Computed values

We ran PBE+U on Mn₅Si₃O₁₂ (#230) and found that its spin magnetic moment of Mn is 4.40 Bohr magnetons. We ran optB88-vdW on Heusler GaMnRu₂ (#225) and found that its spin magnetic moment of Mn is 2.56 Bohr magnetons. We ran optB86b-vdW on Heusler Ru2MnSi (Fm-3m) and found that its spin magnetic moment of Mn is 2.92 Bohr magnetons. In the lab, Mn2BaP2 (I4/mmm) shows an ordered moment of 4.2 μB (ThCr2Si2-type tetragonal, powder, for Mn, neutron diffraction). When Mn₂BaP₂ (#139) is calculated with revPBE+D3, the spin magnetic moment of Mn is 1.47 Bohr magnetons.